[LDA] trigonal HfTe2 [P-3m1, No. 164], substitutional vanadium impurity at the Hf site, 1 out of 9: mean density of states in a window of roughly ±0.4 eV centred on EF = 0.419 states/eV per atom, total magnetization of the cell = 0.000 μ_B, maximum local spin moment = 0.001 μ_B
[LDA] orthorhombic Al4NiCo2Ir [Pmmm, No. 47]: mean density of states in a window of roughly ±0.4 eV centred on EF = 0.478 states/eV per atom, maximum local spin moment = 0.049 μ_B
[PBE] TaTiAl8 [P2/m]: mean density of states in a window of roughly ±0.4 eV centred on EF = 0.536 states/eV per atom
[PBEsol] orthorhombic Al3Pt5 [Pbam, No. 55]: mean density of states in a window of roughly ±0.4 eV centred on EF = 0.277 states/eV per atom
[r2SCAN] orthorhombic Pt7Ni [Fmmm, No. 69], near configuration: mean density of states in a window of roughly ±0.4 eV centred on EF = 1.223 states/eV per atom, DOS spin polarization near EF = -20.62 %, total magnetization of the cell = 6.994 μ_B, maximum local spin moment = 1.143 μ_B
[WC] tetragonal Al4CuMo [I4/mmm, No. 139]: mean density of states in a window of roughly ±0.4 eV centred on EF = 0.176 states/eV per atom
[PBE] Zr3TiN2 [Amm2], neutral N vacancy (next to 2 Ti and 4 Zr), 24-atom cell: mean density of states in a window of roughly ±0.4 eV centred on EF = 0.662 states/eV per atom
[PW91] monoclinic Zr8C3N5 [Cm, No. 8]: mean density of states in a window of roughly ±0.4 eV centred on EF = 0.276 states/eV per atom
[rev-vdW-DF2] rhombohedral MoWTiC2 [R3m, No. 160], neutral H in an interstitial position (H_i), 35 atoms per supercell: mean density of states in a window of roughly ±0.4 eV centred on EF = 0.565 states/eV per atom
[PBE] cubic Ag [Fm-3m, No. 225] (remark: doubtful): mean density of states in a window of roughly ±0.4 eV centred on EF = 0.255 states/eV per atom
[r2SCAN] Ti3Mo3Co7 [R3m]: mean density of states in a window of roughly ±0.4 eV centred on EF = 1.280 states/eV per atom
[PBEsol] rhombohedral Si3C [R3m, No. 160]: mean density of states in a window of roughly ±0.4 eV centred on EF = 0.253 states/eV per atom
[LDA] monoclinic VTiNb2O8 [Cm, No. 8]: mean density of states in a window of roughly ±0.4 eV centred on EF = 0.441 states/eV per atom, DOS spin polarization near EF = 45.81 %, maximum local spin moment = 1.219 μ_B
[PBE+U] anti-CdI2-type Ti2O [P-3m1]: mean density of states in a window of roughly ±0.4 eV centred on EF = 0.387 states/eV per atom
[r2SCAN] CuAl2-type RhZr2: mean density of states in a window of roughly ±0.4 eV centred on EF = 1.201 states/eV per atom
[r2SCAN] FeB-type TiSi, substitutional As impurity at the Si site (AsSi), 1 out of 16: mean density of states in a window of roughly ±0.4 eV centred on EF = 0.388 states/eV per atom
[LDA] VOCl, Se substituting for Cl in a sheet, 25% Se: mean density of states in a window of roughly ±0.4 eV centred on EF = 0.712 states/eV per atom, DOS spin polarization near EF = 84.02 %, total magnetization of the cell = 6.979 μ_B, maximum local spin moment = 1.792 μ_B
[PBEsol] orthorhombic WTiO5 [Pmn2_1, No. 31]: mean density of states in a window of roughly ±0.4 eV centred on EF = 0.009 states/eV per atom
[r2SCAN] tetragonal Al [I4/mmm, No. 139]: mean density of states in a window of roughly ±0.4 eV centred on EF = 0.355 states/eV per atom
[optB88-vdW] trigonal ReHfSi [P31m, No. 157], neutral Hf on the Re site (HfRe), 27 atoms per supercell: mean density of states in a window of roughly ±0.4 eV centred on EF = 0.376 states/eV per atom
[PBEsol] rhombohedral Ru4NbTaTi2 [R-3m, No. 166], substitutional Zr impurity at the Nb site (ZrNb), 1 out of 4: mean density of states in a window of roughly ±0.4 eV centred on EF = 1.029 states/eV per atom
[r2SCAN] monoclinic Al2Ni3Ti3 [Pm, No. 6], substitutional Cu impurity at the Ni site (CuNi) (site 2 of 3), dopant: Cu, 16.7%: mean density of states in a window of roughly ±0.4 eV centred on EF = 0.882 states/eV per atom
[LDA] trigonal Nb2TaZrN4 [P3m1, No. 156], substitutional Sb impurity at the Nb site (SbNb) (site 1 of 2), 1-in-8 doping, with -2.4% equibiaxial strain parallel to (0001): mean density of states in a window of roughly ±0.4 eV centred on EF = 0.242 states/eV per atom
[PBEsol] tetragonal TcReO6 [P4/mmm, No. 123], neutral Re on the Tc site (ReTc), 32 atoms per supercell: mean density of states in a window of roughly ±0.4 eV centred on EF = 0.244 states/eV per atom
[PBEsol] tetragonal RuHfSr2O6 [I4/m, No. 87]: mean density of states in a window of roughly ±0.4 eV centred on EF = 0.295 states/eV per atom, DOS spin polarization near EF = -63.76 %, maximum local spin moment = 1.058 μ_B
[LAK] MoN [P63/mmc], neutral C interstitial, 32-atom cell: mean density of states in a window of roughly ±0.4 eV centred on EF = 0.377 states/eV per atom
[PBEsol] hexagonal RhRu3 [P-6m2, No. 187], biaxially strained by -0.5% in the (0001) plane: mean density of states in a window of roughly ±0.4 eV centred on EF = 0.935 states/eV per atom
[PBEsol] TiTaSi4 [Amm2], neutral Si vacancy (site 4 of 4), 30-atom cell: mean density of states in a window of roughly ±0.4 eV centred on EF = 0.307 states/eV per atom
[r2SCAN+D3(BJ)-ATM] Bi2Pd [I4/mmm], As substituting for Bi, under -1.2% of biaxial strain in the (001) plane, 1 in 18: mean density of states in a window of roughly ±0.4 eV centred on EF = 0.392 states/eV per atom
[r2SCAN] monoclinic Zr5HfN6 [C2/m, No. 12], substitutional C impurity at the N site (CN) (next to 6 Zr), dopant: C, 16.7%: mean density of states in a window of roughly ±0.4 eV centred on EF = 0.289 states/eV per atom
[PBE+D3(BJ)] WMoTe4 [Pm]: mean density of states in a window of roughly ±0.4 eV centred on EF = 0.334 states/eV per atom
[r2SCAN] CoNi [P-6m2]: mean density of states in a window of roughly ±0.4 eV centred on EF = 0.961 states/eV per atom, DOS spin polarization near EF = -69.56 %, maximum local spin moment = 1.861 μ_B [lab value: CoNi (alloy, Fm-3m): ordered moment = 1.8 μB (for Co, neutron diffuse scattering)]